Computed values

Compound, Space group, Method, Result, measured
monoclinic RbMn(CN)₃, P2₁/c, DFT (r2SCAN), mean atomic volume 16.7 Å3/atom, "volume 17.48 Å³/atom (293 K, diffraction)"
cubic K₃MnO₄, P2₁3, hybrid DFT (HSE06), calculated minimum direct band gap 3.79 eV, -
Ca6PbO8, Fm-3m, DFT (r2SCAN), calculated electronic band gap 2.48 eV, -
orthorhombic CaSn₂S₅, Pmmn, r²SCAN+rVV10, mean atomic volume 26.8 Å3/atom, -